DFT results

At the HSE06 level, the (0 1 0) facet of orthorhombic ordered Zr₀.₄Ti₀.₆C in No. 71 (8.9-Å-thick slab) shows a calculated energy band gap of 0.00 eV.
At the HSE06@PBE level, a sheet of rhombohedral ordered GaSe₀.₅S₀.₅ in No. 160 (2-layer stack) shows a calculated energy band gap of 2.56 eV.
At the HISS level, rhombohedral BaLa₂Pt in No. 166 shows a calculated energy band gap of 0.00 eV.
At the PBEsol level, the (1 0 1) facet of tetragonal Sc₄RuZn in No. 123 (12.4-Å-thick slab) shows a calculated energy band gap of 0.00 eV.
At the LDA level, the (1 1 0) facet of tetragonal Hf₂TiNi in No. 123 (4.4-Å-thick slab) shows a calculated energy band gap of 0.00 eV.
At the HSE06 level, tetragonal TiNbMnRu in No. 99 shows a calculated energy band gap of 0.00 eV.
At the HSE06 level, orthorhombic LiAgAl₂Sn₂Se₈ in No. 44 shows a calculated energy band gap of 0.81 eV.
According to HSE06, the (1 0 0) facet of orthorhombic YbMgGe in No. 62 (10.8-Å-thick slab) has a calculated energy band gap of 0.00 eV.
According to HSE06, the (101̄0) facet of hexagonal Hf₃IrAl₃Si₂ in No. 189 (17.0-Å-thick slab) has a calculated energy band gap of 0.00 eV.
At the BLYP level, α-La₂WO₆ shows a calculated energy band gap of 3.02 eV.
At the HSE06 level, the (100) surface of TiCo2NiSi2 in Pmn21 (7.2 Å film) shows a calculated energy band gap of 0.00 eV.
At the optPBE-vdW level, the (1 0 0) facet of monoclinic CdSnZn₂Te₄ in No. 12 (20.5-Å-thick slab) shows a calculated energy band gap of 0.00 eV.
At the HSE06 level, the (1 0 0) facet of tetragonal TaCo₄Al₃ in No. 139 (4.1-Å-thick slab) shows a calculated energy band gap of 0.00 eV.
According to optB88-vdW, the (1 0 1) facet of tetragonal BaRuP in No. 129 (11.2-Å-thick slab) has a calculated energy band gap of 0.00 eV.
At the HISS level, tetragonal AgCuSb in No. 129 shows a calculated energy band gap of 0.00 eV.
At the HSE06@PBE level, the (1 0 0) facet of rutile-type SiO₂ (10.5-Å-thick slab) shows a calculated energy band gap of 6.74 eV. When bulk SiO2 (P42/mnm) is measured, the optical gap is 8.75 eV (single crystal, 290 K, optical absorption threshold).